Simulation summary

formula; space group; theory; E_form [eV atom⁻¹]; measured
Li2TiO3; C2/m, #12; DFT-HSE06; -2.75; Li2TiO3 (C2/c): formation enthalpy = -1671 kJ/mol (298.15 K, National Bureau of Standards selected value)
γ-TeO2; P212121, #19; DFT-r2SCAN; -1.06; TeO2 (P43212): formation enthalpy = -322.7 kJ/mol (298.15 K)
Ba2Fe6Cu3As7; Imm2, #44; DFT-r2SCAN; -0.35; -
SrCr2O4; Pmmn; DFT-r2SCAN; -2.68; -